LiGaGe (P63mc): calculated and measured properties

Volume. Calculations give 16.91 Å³/atom with PBEsol, 18.37 Å³/atom with CHGNet 0.3.0 (machine-learned potential), 16.53 Å³/atom with LDA, 17.05 Å³/atom with r²SCAN, 16.87 Å³/atom with r2SCAN+rVV10, 17.04 Å³/atom with PBE+D3(BJ), 17.71 Å³/atom with PBE, 17.17 Å³/atom with AM05, 17.62 Å³/atom with MACE-MPA-0 (machine-learned potential), 16.91 Å³/atom with PET-OMAD-S (machine-learned potential) and 17.22 Å³/atom with rSCAN. In the lab it is 17.07 Å³/atom (diffraction).

Lattice constant c. Calculations give 6.736 Å with PBEsol. In the lab it is 6.783 Å (X-ray diffraction) and 6.78 Å (hexagonal, X-ray diffraction).

Density. Calculations give 4.85 g/cm³ with r²SCAN, 4.67 g/cm³ with PBE, 4.804 g/cm³ with PBEsol and 4.9 g/cm³ with r2SCAN+rVV10. In the lab it is 4.84 g/cm³ (hexagonal, from lattice constants).

Lattice constant a. Calculations give 4.172 Å with PBEsol. In the lab it is 4.175 Å (X-ray diffraction).